First-principles data

* Ni2RhIr2 in C2/m: r2SCAN+rVV10 G 149 GPa, Young's modulus 381 GPa
* LiCuO2 in P21/c: r2SCAN+U with the gap of HSE06, with independent particles thin-film extinction coefficient (k) at λ = 365 nm 1.80, index of refraction of the film at 365 nm 3.99
* Ba3LaFeTi3O12 in R3m: a learned potential, harmonic, on a structure that the potential relaxed and DFT didn't lowest Γ-point optical phonon frequency from a machine-learned potential (negative if imaginary) 67 1/cm, ω_max(Γ) (MLIP, no LO-TO splitting) 773 1/cm, lowest vibrational wavenumber among modes that double the unit cell (machine-learned force field, negative when imaginary) 64 1/cm, largest imaginary phonon frequency from a machine-learning potential (given as negative, 0 if none) 0 1/cm, maximum phonon frequency (machine-learning potential) 799 1/cm, average vibrational frequency calculated with a machine-learned force field 318 1/cm
* BeGaNS in R3m: DD-r2SCANH with spin-orbit coupling offset of the lowest direct gap above the band gap computed with DD-r²SCANH 0.00 eV
* Ba7HfZr6O21 in R-3: r²SCAN ρ 6.47 g/cm³, energy above the lowest-energy combination of other phases 0 meV atom⁻¹, atomization energy per atom 6.87 eV per atom
* Ba2LaFeO6 in Fm-3m: r2SCAN+U magnetic moment 0.00 μB/atom
* CsHf3Bi4Sb in P6/mmm, spin-orbit: if heavy: the bands' velocities (r2SCAN, with PBEsol's spin-orbit correction) unscreened plasma frequency (r2SCAN, spin-orbit corrected where applicable) 3.35 eV
* CaAuGa in Pnma: r²SCAN volume per atom 21.2 Å³ per atom [observed: volume = 21.31 Å³/atom (diffraction)]
* MgIn2SnN4(010) slab in Pmn2_1: r2SCAN+rVV10 γ_surf 1.69 J/m^2
* YCoC in P4/mmm: r²SCAN maximum local magnetic moment 1.31 μB, saturation magnetization 0.00 T, unsigned degree of spin polarisation at E_F 0.00 %, ferromagnetic stabilization energy relative to the lowest competing magnetic order -140 meV per magnetic atom
* Li2MgSc4Si8O24 in C2/m: r²SCAN ρ 2.99 g/cm³, energy above the lowest-energy combination of other phases 33 meV atom⁻¹, atomization energy per atom 6.43 eV per atom
* NiPt4S5(105) slab in P4_2/mmc, NM calculation: r²SCAN ionization potential 5.54 eV
* ZnTiO3 in Ima2: HSE theoretical energy band gap 3.44 eV [observed: ZnTiO3 (R-3): band gap = 3.06 eV]
* Pb4Sn2TaAsO13(11-1) slab in C2: r²SCAN γ_surf 0.90 J/m^2
* Ba2HfO4 in I4/mmm: r²SCAN electronic contribution to the dielectric constant 4.07, min. optical phonon freq. (Γ point) 86 1/cm, highest optical phonon frequency for q → 0 including the nonanalytic term 640 1/cm, average frequency of the IR-active modes 138 1/cm
* Ga3OCl5(110) slab in P-1: r2SCAN+rVV10 γ_surf 0.15 J/m^2